Simulation summary

r2SCAN+rVV10 predicts that Zn₂(TeO₃)Br₂ (space group #56) has a volume per atom of 20 A^3/atom. Experiment gives Zn2(TeO3)Br2 (Pccn) a volume of 20.48 Å³/atom (293 K, diffraction). r2SCAN meta-GGA gives AcRhSi (space group #129) a volume per atom of 25 A^3/atom.